First-principles data

formula & symmetry & theory & volume [Å³ per atom] & expt. \\
\hline
Zr2AlGe & P21/m & r²SCAN & 19 & - \\
Zr2SeS2 & C2/m & r²SCAN+rVV10 & 21 & - \\
MoBe8Sn4Si3As16 & I-4 & r²SCAN & 21 & - \\
Ag$_{16}$Hg$_{8}$AuGe$_{7}$S$_{32}$ & P1, #1 & r²SCAN & 23 & - \\
MgBe$_{2}$Te$_{3}$ & Cc, #9 & r²SCAN+rVV10 & 26 & - \\
Ni2SnO4 & Fd-3m & r²SCAN+U & 11 & - \\
BiCu$_{16}$B$_{15}$Se$_{32}$ & I$\bar{4}$, #82 & r²SCANh & 17 & - \\
MgTiRh & P4/nmm, #129 & r²SCAN+rVV10 & 16 & - \\
SrGaP & Pnma, #62 & r²SCAN & 24 & - \\
Bi$_{2}$Ta$_{3}$S$_{6}$ & P6$_{3}$/mcm, #193 & r²SCAN+rVV10 & 22 & - \\
MgHgCd$_{2}$Te$_{4}$ & I$\bar{4}$2m, #121 & r²SCAN+rVV10 & 34 & - \\
NaCN$_{2}$H & Pbcm, #57 & r²SCAN+rVV10 & 11 & volume 11.86 Å³/atom (diffraction) \\
Cs2NaYBr6 & I4/m & r²SCAN+rVV10 & 35 & Cs2NaYBr6 (Fm-3m): volume 36.12 Å³/atom (diffraction) \\
Ho2Os2Al & Immm & r²SCAN & 20 & - \\
Te$_{4}$O$_{9}$ & R$\bar{3}$, #148 & r²SCAN+rVV10 & 14 & volume 13.97 Å³/atom (diffraction) \\
Sc4Rh7Ge6 & Im-3m & r²SCAN & 16 & - \\